PBE predicts that Pb2TiMoO6 (lead titanium molybdenum oxide) in Fm-3m has a density of states within about 0.2 eV of the Fermi energy of 0.389 states/eV per atom and a spin polarization around the Fermi energy of 17.35 %.
PBEsol gives NiPt in R-3m a density of states within about 0.2 eV of the Fermi energy of 1.480 states/eV per atom, an average Fermi velocity of 3.329 10⁵ m/s, a spin polarization around the Fermi energy of -63.40 % and a maximum site-projected spin moment of 0.791 Bohr magnetons. Measurements on Ni0.5Pt0.5 (alloy, Fm-3m) find an ordered moment of 0.28 μB (for Ni, magnetic diffuse neutron scattering).